Simulation summary

According to PBE+U, BiMnNi2O6 [R3] has a maximum local spin moment of 3.130 Bohr magnetons.
At the PBE+U level, CoAuNa₄O₅ [Cmcm, no. 63] shows a maximum local spin moment of 2.970 Bohr magnetons.
At the DFT-PBE level, K2NaNiAs2 [Ibam] shows a maximum local spin moment of 0.000 Bohr magnetons.
At the DFT-PBEsol level, Mn₂Y₂O₇ [Fd3̄m, no. 227] (under uniaxial strain of -0.75% in the [001] direction) shows a maximum local spin moment of 2.478 Bohr magnetons, a strain-induced change in total energy of 0.554 meV atom⁻¹ and a longitudinal stress in uniaxial tension (+) or compression (−) of -2.140 GPa.
According to DFT (LDA), Zn₃CoO₄ [Pm, no. 6] has a maximum local spin moment of 2.390 Bohr magnetons.
According to PBE+U, MnMg₂Ca₂O₅ [R3̄m, no. 166] has a maximum local spin moment of 4.590 Bohr magnetons.
At the DFT-PBEsol level, VTi₂HfO₈ [Pm, no. 6] (uniaxially strained by +2.4% along [100], zero transverse strain) shows a maximum local spin moment of 0.737 Bohr magnetons, a strain-induced change in total energy of 4.853 meV atom⁻¹ and a longitudinal stress in uniaxial tension (+) or compression (−) of 5.904 GPa.
At the PBE+U level, TlCo₂NaO₄ [C2/m, no. 12] shows a maximum local spin moment of 2.710 Bohr magnetons.
According to BLYP, MnSe [P63/mmc] has a maximum local spin moment of 4.077 Bohr magnetons.
According to DFT-PBE, Co₄CdMgO₆ [P3m1, no. 156] ((0001) in-plane biaxial strain of +1.5%) has a maximum local spin moment of 2.553 Bohr magnetons, a strain-induced change in total energy of 3.013 meV atom⁻¹ and a mean biaxial stress (tension positive) of 2.502 GPa.
According to PBE+U, Ta₂Ni₂Cd₂O₉ [P3̄c1, no. 165] has a maximum local spin moment of 1.800 Bohr magnetons.
At the PBE+U level, RbCoHfF7 [Cmcm] shows a maximum local spin moment of 2.800 Bohr magnetons.
At the PBE+U level, HfVO4 [Pmn21] shows a maximum local spin moment of 1.011 Bohr magnetons.
At the DFT-PBE level, Fe₅V₅Si₆ [Amm2, no. 38] shows a maximum local spin moment of 1.280 Bohr magnetons.
According to SCAN, CoCdO₂ [Pmmm, no. 47] (pressurized to 4.5 GPa) has a maximum local spin moment of 2.662 Bohr magnetons.
Measurements on unstrained MnPS1.5Se1.5 (alloy, layered rhombohedral, MnPSe3 type, R-3) find an ordered moment of 4.37 μB (for Mn, 15 K, neutron magnetic PDF). According to rev-vdW-DF2, Mn₂P₂S₃Se₃ [R3, no. 146] ((0001) in-plane biaxial strain of +3%) has a maximum local spin moment of 4.191 Bohr magnetons, a strain-induced change in total energy of 13.66 meV atom⁻¹ and a mean biaxial stress (tension positive) of 3.348 GPa.
At the DFT-HSE06 level, MnCrP₂S₆ [C2, no. 5] shows a maximum local spin moment of 4.371 Bohr magnetons.
At the DFT-HSE06 level, Pb₂SbVO₆ [Pmm2, no. 25] shows a maximum local spin moment of 1.271 Bohr magnetons.
According to DFT-r2SCAN, Mn₃LuLiO₈ [P3m1, no. 156] has a maximum local spin moment of 2.900 Bohr magnetons.
As measured, MnTiO3 (R-3) has an ordered moment of 4.6 μB (for Mn, neutron diffraction). According to DFT-r2SCAN, pyrophanite (MnTiO3) [R-3] has a maximum local spin moment of 4.435 Bohr magnetons.
At the RPBE level, TiHf2TaO8 [P2] shows a maximum local spin moment of 0.678 Bohr magnetons.
At the PBE+U level, InEuO₂Cl [Cmcm, no. 63] shows a maximum local spin moment of 6.740 Bohr magnetons.
When RuSrO3 (perovskite, Pnma) is measured, the ordered moment is 1.4 μB (for Ru, neutron diffraction). At the HSE06+D3(BJ)-ATM level, tetragonal perovskite RuSrO₃ [I4/mcm, no. 140] shows a maximum local spin moment of 1.136 Bohr magnetons.
According to HSE03, MnSc₂GeTe₅ [P3m1, no. 156] has a maximum local spin moment of 4.444 Bohr magnetons.